Formula; Symmetry; System; Method; Remark; Result; measured
Br1 F1 H1 La1(0001) surface; R-3m, #166; -; r2SCAN meta-GGA; -; surface energy 0.02 J/m2; -
Ir1 Ni4(121) surface; I4/m, #87; -; r2SCAN meta-GGA; -; work function 5.06 eV; -
Ag2 Cd1 Ge1 Se1 Te3; Cm, #8; -; r2SCAN meta-GGA; -; electronic permittivity by r2SCAN 11.52; -
Fe3Co4; I4/mmm; -; r2SCAN meta-GGA; -; "density 8.48 g/cm³; energy above competing phases 113 meV/atom; cohesive energy 4.78 eV/atom; states at Fermi level 0.78 per eV per atom"; -
Ba7 Nb16 O48 Sr1; Fmm2, #42; -; r²SCANh; -; formation energy -3.10 eV/atom; -
Au2 Cd1 Ge1 Se2 Te2; C2, #5; -; r²SCAN+rVV10; -; net magnetic moment 0.00 μB/atom; -
Bi7 Ge8 Te20 Zr1; P3m1, #156; -; r²SCAN+D4; -; formation energy -0.19 eV/atom; -
Ba3 O6 Ru1(11-3) surface; P21/c, #14; -; r2SCAN meta-GGA; -; surface energy 0.57 J/m2; -
Ge2 K2 O6 Zn1; C2221, #20; gap: HSE06; the Bethe-Salpeter equation (on r²SCAN's bands); -; "binding energy of the lowest singlet exciton by the Bethe-Salpeter equation 0.673 eV; height of the first bright exciton above the lowest singlet 0.000 meV; separation of the lowest singlet from the first that isn't dark 0.000 meV; total oscillator strength of the first bright exciton 0.65 per nm³; best-polarised oscillator strength of the first bright exciton 2.0 per nm³; height of the lowest singlet exciton above the lowest triplet 203.4 meV"; -
Ge1 K4 Se4; P-43n, #218; -; HSE06 hybrid DFT; -; theoretical band gap 3.23 eV; Ge1 K4 Se4 (cubic): band gap = 2.46 eV
Cr3 Li4 O16 Ti3 V2; P1, #1; -; r2SCAN meta-GGA; -; "largest atomic moment 2.35 μB; magnetisation 0.00 T; lead of parallel spins over the best other order -25 meV per magnetic atom"; -
Mn3Co4Ge; Im-3m; -; r2SCAN meta-GGA; -; "density 8.53 g/cm³; energy above competing phases 48 meV/atom; cohesive energy 4.24 eV/atom; states at Fermi level 0.46 per eV per atom"; -
B2 ZrCo; Pm-3m; -; r²SCAN, from the Fermi surface; -; mean plasma frequency 5.11 eV; -
O7 P2 Sn1 Zn1; P-1, #2; -; HSE06 hybrid DFT; -; volume 14.8 Å³/atom; -
chalcopyrite silver selenogallate; I-42d, #122; -; HSE06 hybrid DFT; -; "complexity factor of the holes in HSE06 1.1; hole mass in HSE06, in the lightest direction 0.34 mₑ; hole mass in HSE06, in the heaviest direction 0.75 mₑ; least vertical distance from the holes' band to the next, near its edge, in HSE06 0.16 eV; assured complexity factor of the holes in HSE06 1.1; assured density-of-states mass of the holes in HSE06 0.58 mₑ"; -
Be17 Zr2; R-3m, #166; -; r2SCAN meta-GGA; -; "shear modulus 151 GPa; Young's modulus 327 GPa"; Young's modulus = 310 GPa (266 K)
Ba2 Se3 Zn1; Pnma, #62; -; G0W0 with spin-orbit coupling; -; theoretical band gap 3.10 eV; -
Hf1 Li2 N2; P-3m1, #164; -; r2SCAN meta-GGA; -; volume 9.9 Å³/atom; -
monoclinic iron monogermanide; -; transition: Curie; r²SCAN linear response; -; "mean-field Curie temperature by linear response 1651 K; Curie-Weiss temperature by linear response 1621 K; magnon bandwidth by linear response 879 meV"; FeGe (CoSn type (B35), P6/mmm): Curie-Weiss temperature = 220 K
Hf1 Mn1 Ni6; P63/mmc, #194; -; r2SCAN meta-GGA; -; "density 10.19 g/cm³; energy above competing phases 58 meV/atom; cohesive energy 4.98 eV/atom; states at Fermi level 0.67 per eV per atom"; -
AgCu3In4Te8; P1; interstitial Na; the study of a defect (r²SCAN+rVV10, against HSE06's band edges); -; "defect's formation energy in mid-gap, under the growth that favours it 0.97 eV; interstitial's formation energy in mid-gap, from its element -0.65 eV"; -
Zr6AlTe2; P-62m; -; r2SCAN meta-GGA; -; "shear modulus 49 GPa; Young's modulus 129 GPa"; -
Ho1 Mg1 Ni1; Cmcm, #63; -; derived from r²SCAN, and from the RPA on the lowest face (on RPBE's orbitals, with r²SCAN's relaxation); -; ratio of shear modulus times atomic spacing to surface energy by the RPA 9.94; -
Sb1 Sc5 Se4(10-17) surface; R-3m, #166; -; r2SCAN meta-GGA; -; surface energy 0.62 J/m2; -
Ge5 S4 Se1; C2/m, #12; -; r²SCAN+rVV10; -; bulk modulus 65 GPa; -
PtTe2; P-3m1; -; r²SCAN+D4; -; volume 25.1 Å³/atom; volume = 24.43 Å³/atom (diffraction)
H2 S3 Si2(110) surface; P-421c, #114; -; r²SCAN+rVV10; -; surface energy 0.14 J/m2; -
K2 O7 Ti3; P21/m, #11; -; r2SCAN meta-GGA; -; bulk modulus 99 GPa; -
Mo31PO48; R3; -; r²SCAN+U; -; "density 6.52 g/cm³; energy above competing phases 46 meV/atom"; -
Fe1 Rh2 Sn1(112) surface; I4/mmm, #139; -; r2SCAN meta-GGA; -; surface energy 1.47 J/m2; -
Ag1 Nb1 Pd6(001) surface; P4/mmm, #123; -; r2SCAN meta-GGA; on the PdAg side of (001), with the saddle 0.16 eV below the gas; barrier to splitting gaseous H2 in r2SCAN 0 eV; -
Ba3 O7 Sr4; R-3m, #166; V_O^{0}; r2SCAN meta-GGA; -; change of the net moment by a vacancy 0.00 μB; -